Simulation summary

CsAuTe (Pmma), -3.6% biaxial strain in the (001) plane by DFT (PBEsol) → total energy per atom referenced to zero strain 8.400 meV/atom, average in-plane normal stress (+ tensile, − compressive) -1.056 GPa
2H-tungsten ditelluride by hybrid DFT (HSE06) → calculated band gap 1.20 eV; vs experiment: WTe2 (1T' monolayer, Pmn21): band gap = 0.06 eV (monolayer, film, ARPES)
hexagonal niobium phosphide (No. 194) by PET-OMAD-S (machine-learned potential) → cell volume per atom 15.6 A^3/atom
rhombohedral InSbSe2Te (No. 160) by PET-OMAD-S+D3(BJ) (machine-learned potential) → bulk modulus 51 GPa
hexagonal titanium monosulfide (No. 194) by DFT (r2SCAN) → cell volume per atom 14.9 A^3/atom; vs experiment: volume = 15.18 Å³/atom (diffraction)
monoclinic SnSi6C3 (No. 8) by PET-OMAD-S (machine-learned potential) → lowest ω_opt(Γ) (< 0 if imaginary) 90.14 cm^-1
orthorhombic HfTaWN3 (hafnium tantalum tungsten nitride) (No. 44) by DFT (PBEsol) → DOS within ~0.2 eV of EF 0.372 states/eV per atom
NiTl4 (Im-3m), at 2 GPa by MACE-MPA-0 (machine-learned potential) → bulk modulus 46 GPa
orthorhombic Al4PAs2Sb (No. 38) by PET-OMat-S (machine-learned potential) → isotropic shear modulus μ (Hill approximation) 35.40 GPa, VRH Young's modulus 89.51 GPa, ν_VRH 0.264, empirically estimated Vickers hardness 5.346 GPa, polycrystalline longitudinal elastic wave velocity vl 5.628 km s⁻¹, aggregate shear-wave velocity VS 3.186 km s⁻¹
monoclinic AuAsP2O7 (No. 5), on the lattice of AuSbP2O7 by DFT (PBEsol) (remark: doubtful) → harmonic mean of the directional hole effective masses 2.448 m_e
lead(II) oxide, 2D sheet, +0.75% biaxial strain in its plane by DFT (PBE) → calculated direct band gap 2.402 eV
GeSSe, 2D sheet, on the lattice of SnSSe by DFT (PBE) → nearest-neighbor distance averaged over all atoms 2.547 Å, geometric thickness (center to center of the outermost atoms) 2.979 Å, average distance from the Ge site to its 6 nearest neighbors 2.586 Å
orthorhombic sodium peroxide (No. 71), -1.2% biaxial strain in the (010) plane by DFT (PBE) (remark: without LO-TO splitting) → maximum zone-center phonon frequency (no LO-TO splitting) 828 cm^-1; vs experiment: unstrained NaO (P-62m): highest zone-centre phonon = 794 cm⁻¹ (powder, Raman)
tetragonal ordered Sc0.5Al0.5N (No. 123) by DFT (r2SCAN) → CBM effective mass 0.29 m_e
cubic Mg-Ag-Hg-Sn compound MgAgHgSn (No. 216) by DFT (PBEsol) → DOS within ~0.2 eV of EF 0.487 states/eV per atom, Fermi velocity averaged over the Fermi surface 10.27 10⁵ m/s
orthorhombic HfZrTi2Si8 (hafnium zirconium titanium silicide) (No. 38) by r²SCAN+SOC (remark: doubtful: it includes the strain energy of another functional's geometry) → heat of formation -0.57 eV per atom
rhombohedral Hg2PBr (No. 160) by DFT-LDA → DOS within ~0.2 eV of EF 0.132 states/eV per atom
trigonal HfReS3Se (No. 156), +3% shear strain between [1-100] and [0001] by PBE+D3(BJ) → nearest-neighbor distance averaged over all atoms 2.483 Å, smallest first-neighbour distance of hafnium 2.502 Å, longest center-to-vertex distance in the Hf coordination polyhedron 2.649 Å
orthorhombic Ag-Cu-Sn compound Ag5CuSn2 (No. 25) by PW91 (remark: without LO-TO splitting) → maximum zone-center phonon frequency (no LO-TO splitting) 165 cm^-1
hexagonal YCo4B (yttrium cobalt boride) (No. 191), spins ferromagnetic by DFT (PBEsol) → cell volume per atom 11.8 A^3/atom; vs experiment: YCo4B (P6/mmm): volume = 12.54 Å³/atom (diffraction)
RuSi (P213), on the lattice of CoSi by DFT (PBEsol) → lowest ω_opt(Γ) (< 0 if imaginary) 210.5 cm^-1
tetragonal YScN2 (yttrium scandium nitride) (No. 123) by MACE-MPA-0 (machine-learned potential) → cell volume per atom 13.3 A^3/atom
BaAl2SnO6 (P4/mmm) by DFT (r2SCAN) → DOS within ~0.2 eV of EF 0.067 states/eV per atom
cubic CaMgGe (calcium magnesium germanide) (No. 216) by DFT (PBE) → cell volume per atom 26.1 A^3/atom
monoclinic ordered GeS0.25Se0.75 (No. 6), +2.4% uniaxial strain along [100] by HSE06@PBE → calculated direct band gap 1.803 eV
orthorhombic TaTi3Si3Ge (No. 25) by DFT (PBEsol) → DOS within ~0.2 eV of EF 0.605 states/eV per atom
hexagonal Mn-Sn compound Mn3Sn (No. 194), spins alternating (0001) planes by RPBE (remark: doubtful: it includes the strain energy of another functional's geometry) → total energy relative to the ferromagnetically initialized calculation -60.47 meV per Mn atom
anatase-type tin dioxide, +2% uniaxial strain along [001] by rigid-ion Morse (force field) → cell volume per atom 13.4 A^3/atom; vs experiment: unstrained SnO2 (P42/mnm): volume = 11.97 Å³/atom (diffraction)
Au3NbS2Te2 (Cmm2) by DFT (PBE) → DOS within ~0.2 eV of EF 0.282 states/eV per atom
monoclinic InSc2BN4 (No. 8) by SevenNet-0 (machine-learned potential) → cell volume per atom 14.5 A^3/atom
cubic Tm-Fe-In compound TmFe2In (No. 225) by PBE+U → calculated band gap 0.00 eV
Fe3NiCr8O16 (P1) by PBE+U → heat of formation -2.14 eV per atom